K2TaNbO6 (Fm-3m), neutral O vacancy, 30-atom cell, from the pure elements by PBE -> formation energy 5.04 eV
MgZn2O3 (Imm2), (010) surface, 14.5 Å film by r2SCAN -> theoretical band gap 2.10 eV; vs measured: MgZn2O3 (alloy, P63mc): band gap = 3.99 eV (film, optical transmission)
ordered Sr0.2Ca0.8S (R-3m), (11-20) slab, 6.1 Å slab by r2SCAN (remark: doubtful: it includes the strain energy of another functional's geometry) -> surface energy 1.08 J/m2
ordered In0.5Ga0.5N, (010)-cut slab, approximately 12 Å thick, indexed in the ordered unit cell, with Y on the outermost In sites by PBEsol -> theoretical smallest direct gap 0.716 eV